Benchmark for C4H6HgN8S2 (P21/c)

### Volume
| source | value | notes |
|---|---|---|
| measured | 12.20 Å³/atom | 293 K, diffraction |
| r²SCAN+rVV10 | 11.53 Å³/atom | calculated |